RuCoAl2 in P4/mmm by GGA-PBEsol → second-order elastic constant C13 144.0 GPa, second-order elastic constant C33 341.4 GPa, second-order elastic constant C44 134.6 GPa, ν (Hill average) 0.258, vL (polycrystal) 7.071 km/s, aggregate shear-wave velocity VS 4.038 km/s
trigonal Bi1 Ga1 Li2 O4 in P-3m1 by MACE-MPA-0 (machine-learned potential) → frequency of the lowest Γ-point optical mode (negative values denote imaginary frequencies) -146.1 1/cm
rhombohedral C5 Hf1 Si4 in R3m by GGA-PBE → atomic volume 12 Å³/atom
WTiAl10 in P312 by PET-OMat-S (machine-learned potential) → formation enthalpy -0.2 eV per atom
orthorhombic Ca1 Mo1 O6 Sr1 Zr1 in Pmmm by GGA-PBEsol → formation enthalpy -2.9 eV per atom
GdOBr in P4/nmm, -2% biaxial strain in the (001) plane by PBE+D3(BJ) → magnetization M 2.3 μB per atom
tetragonal Hf2 O6 Sn1 Sr1 in P4/mmm by HSE06@PBE → theoretical band-gap energy 4.2 eV
Mo4SSeTe6 in P3m1, -0.8% biaxial strain in the (0001) plane by r2SCAN+rVV10 → lattice strain Δd/d0 of the (0001) planes 0.398 %
trigonal Ga4 Ge1 Te7 in P-3m1 by SCAN (remark: doubtful: it includes the strain energy of another functional's geometry) → formation enthalpy -0.1 eV per atom
orthorhombic Bi1 In1 Ni2 in Pmn2_1 by revTPSS → atomic volume 17 Å³/atom
monoclinic Co1 Cu1 Ni1 in Cm, -3% [010] uniaxial strain, lateral dimensions fixed by MACE-MPA-0 (machine-learned potential) → strain-induced change in total energy 9.583 meV atom⁻¹, uniaxial normal stress (compression negative) -9.741 GPa
orthorhombic Cd1 F8 Mg3 in Cmmm by PET-OMAD-S (machine-learned potential) → atomic volume 12 Å³/atom
1T-hafnium disulfide in P-3m1 by DFT-LDA → theoretical band-gap energy 0.8 eV; vs experimental value: band gap = 2.0 eV (indirect)
defect chalcopyrite ZnGa2S4 in I-4 by AM05 → hole effective mass (harmonic mean over directions) 0.460 m0
Hf2 S2 Se1 Te1, 2D slab, +1% in-plane biaxial strain by r2SCAN meta-GGA → me* 0.44 m0
trigonal Nb1 P2 Ta1 in P3m1 by SCAN (remark: doubtful) → N(E) within ~0.2 eV of EF 0.414 states/eV per atom
Si7C in P-43m, -0.8% biaxial strain in the (111) plane by GGA-PBEsol → a 5.142 Å, mass per unit volume 2.549 g cm⁻³, mean NN distance 2.111 Å, d_min(Si–first shell) 1.989 Å, longest center-to-vertex distance in the Si coordination polyhedron 2.323 Å, lattice strain Δd/d0 of the (111) planes 0.387 %
t-hafnium oxide, (001) biaxial strain, ε = -0.5% by PET-MAD-S 1.6+D3(BJ) (machine-learned potential) → atomic volume 11 Å³/atom; vs experimental value: unstrained HfO2 (P21/c): volume = 11.53 Å³/atom (diffraction)
anatase-type zirconia in I4_1/amd by SevenNet-0 (machine-learned potential) → atomic volume 15 Å³/atom; vs experimental value: ZrO2 (P21/c): volume = 11.70 Å³/atom (diffraction)
orthorhombic Nb1 O4 Ru1 in Cmmm, +2.4% [010] uniaxial strain, lateral dimensions fixed by MACE-MPA-0 (machine-learned potential) → strain-induced change in total energy 6.084 meV atom⁻¹, uniaxial normal stress (compression negative) 6.928 GPa
rhombohedral Bi1 Sb1 Se2 Te1 in R3m by r2SCAN+D3(BJ) → me* 0.22 m0
hexagonal Li1 Mg1 P1 in P-62m by GGA-PBE → theoretical lowest direct band-gap energy E_dir 0.666 eV
tetragonal Co (cobalt) in I4/mmm by PBEsol+SOC → N(E) within ~0.2 eV of EF 1.232 states/eV per atom, avg. Fermi velocity vF 3.518 10⁵ m/s, largest atomic spin magnetic moment 1.739 μB; vs experimental value: Co (phase not stated): ordered moment = 1.71 μB (for Co, spin moment, 3d plus 4s, neutron diffraction)
SrBiO3 in P21/c, +4.5% biaxial strain in the (001) plane by HSE06@PBE → theoretical lowest direct band-gap energy E_dir 1.609 eV
NaGaSeTe in P-6m2 by PBE+D3(BJ) → mass per unit volume 4.207 g cm⁻³, mean NN distance 2.650 Å, ⟨dNN⟩ (Na site, 4-fold coordination) 2.840 Å
monoclinic C1 N2 Zr3 in C2/m by GGA-PBE → atomic volume 12 Å³/atom
orthorhombic Hf3 Se8 Zr1 in Pmm2 by GGA-PBE → mass per unit volume 7.261 g cm⁻³, mean NN distance 2.674 Å, a 4.628 Å, b-axis length 9.218 Å, c-axis lattice parameter 6.746 Å, ⟨dNN⟩ (Se site, 2-fold coordination) 2.678 Å
CsCl-type NiTi by rSCAN → atomic volume 13 Å³/atom; vs experimental value: NiTi (P21/m): volume = 13.70 Å³/atom (diffraction)
hexagonal Ga2 S1 Se1 in P6_3mc, (0001) biaxial strain, ε = -1.5% by r2SCAN+D3(BJ) → atomic volume 22 Å³/atom
hexagonal Ag3 Au1 In2 in P-6m2, at 8 GPa by GGA-PBEsol → N(E) within ~0.2 eV of EF 0.210 states/eV per atom
trigonal S3 Se1 Zn4 in P3m1, shear strain of +1.2% between the [0001] and [1-100] directions by Stillinger-Weber (force field) → strain-induced change in total energy 0.252 meV atom⁻¹, shear stress 0.336 GPa
rhombohedral Al3 Cu1 Er2 in R-3m, uniaxial [0001] strain of +1.6% by DFT-LDA → strain averaged over the two transverse directions -0.312 %